Simulation summary

- Be16Ge8Si8BiP31 (space group P1, triclinic): r2SCANh volume 17.3 Å³/atom
- Bi2TiO5 (space group Cmc21, orthorhombic): hybrid DFT (HSE06) volume 16.0 Å³/atom
- Cs2Th3Te6 (space group C2/m, monoclinic): r2SCAN+rVV10 volume 42.9 Å³/atom
- Cu6NbO8 (space group I422, tetragonal): DFT (r2SCAN) volume 12.7 Å³/atom
- Er5Pd2Te (space group I4/mcm, tetragonal): DFT (r2SCAN) volume 24.7 Å³/atom
- Cu2SiTe2S (space group Cmc21, orthorhombic): DFT (r2SCAN) volume 22.8 Å³/atom
- TbNb2N4 (space group Cmcm): DFT (r2SCAN) volume 11.8 Å³/atom
- SrMnP2O7 (space group P21/c, monoclinic): r2SCAN+U volume 13.2 Å³/atom
- Sr2Pt (space group R-3m, rhombohedral): optB86b-vdW volume 37.1 Å³/atom
- Hg7Cd8PtSe8S8 (space group P1, triclinic): r2SCAN+rVV10 volume 26.5 Å³/atom
- MnPt6Cu (space group Fm-3m, cubic): DFT (r2SCAN) volume 14.7 Å³/atom
- Li2SrPbO4 (space group I-42m): DFT (r2SCAN) volume 13.2 Å³/atom
- Cu3VO6 (space group Cmc21, orthorhombic): r2SCAN+U volume 12.5 Å³/atom
- MoNiP2 (space group P63/mmc, hexagonal): DFT (r2SCAN) volume 13.4 Å³/atom
- TiFe2Al5 (space group I4/mmm): DFT (r2SCAN) volume 14.1 Å³/atom
- Nb4Pt (space group C2/m, monoclinic): DFT (r2SCAN) volume 17.2 Å³/atom
- FeCo2 (space group P4/mmm, tetragonal): DFT (r2SCAN) volume 11.3 Å³/atom
- Ni21Sn2P6 (space group Fm-3m): DFT (r2SCAN) volume 11.5 Å³/atom
- ThRh2In2 (space group Cmc21, orthorhombic): DFT (r2SCAN) volume 21.2 Å³/atom
- pyrochlore Ca2Ta2O7: r2SCAN+rVV10 volume 12.8 Å³/atom [measured: volume = 12.67 Å³/atom (diffraction)]
- BiIn7V8O28 (space group C2, monoclinic): DFT (r2SCAN) volume 13.6 Å³/atom
- AgSbTeO2F6 (space group P21/c, monoclinic): DFT (r2SCAN) volume 15.4 Å³/atom
- La4AuSi5O18 (space group P1, triclinic): DFT (r2SCAN) volume 14.4 Å³/atom
- MgZnSe2 (space group Pmn21, orthorhombic): r2SCAN+rVV10 volume 24.2 Å³/atom